BiAsO4 (I41/a), -1.5% biaxial strain in the (110) plane
functional: HSE06
calculated direct band gap: 4.482 eV

Mg₅S₃SeTe (Imm2), +2.25% shear strain between [100] and [010]
functional: LDA
calculated direct band gap: 1.961 eV

Cd₂MgSTe₂ (I4̄m2)
functional: HSE06
calculated direct band gap: 1.994 eV

CaCdAsH (P63mc), on the lattice of CaCdPH
functional: GW (G₀W₀@HSE06)
calculated direct band gap: 2.665 eV

TeSeO₆ (R3̄), -1.2% uniaxial strain along [0001]
functional: HSE06
calculated direct band gap: 2.751 eV

Ga₂Al₂N₃As (Cmm2)
functional: HSE06
calculated direct band gap: 0.372 eV

Sn₂PtS₄Se₂ (C2/m), -1% biaxial strain in the (100) plane
functional: evGW@r2SCAN
calculated direct band gap: 2.253 eV

K₂NaLiSSe (Pmm2), +0.5% biaxial strain in the (100) plane
functional: HSE06
calculated direct band gap: 3.490 eV

wurtzite ZnTe, -0.75% biaxial strain in the (10-10) plane
functional: HSEsol
calculated direct band gap: 2.173 eV
measured: ZnTe (P63mc): band gap 2.3 eV (nanostructure, micro-photoluminescence of single nanowires at room temperature)

LuScO3 (P21/m)
functional: r2SCAN+rVV10
calculated direct band gap: 4.734 eV

CdAlPSe (R3m), on the lattice of ZnAlPSe
functional: HSE06
calculated direct band gap: 2.987 eV

wurtzite CdS (P6₃mc), +2.25% shear strain between [0001] and [1-100]
functional: DSH
calculated direct band gap: 2.555 eV
measured: unstrained CdS (wurtzite, P63mc): band gap 2.5 eV